Computed values

Ga1 I3 O9 (space group No. 173); DFT-r2SCAN; mean atomic volume: 14.7 Å3/atom [measured: volume 14.56 Å³/atom (290 K, diffraction)]
As1 Cd1 Cs1 Se3 (space group No. 14); r2SCAN+rVV10; mean atomic volume: 32.4 Å3/atom [measured: volume 32.15 Å³/atom (296 K, diffraction)]
Ge1 Ni2 Y1 (space group No. 166); DFT-r2SCAN; mean atomic volume: 16.5 Å3/atom
SrZn2InSn (space group I4mm); DFT-r2SCAN; mean atomic volume: 24.3 Å3/atom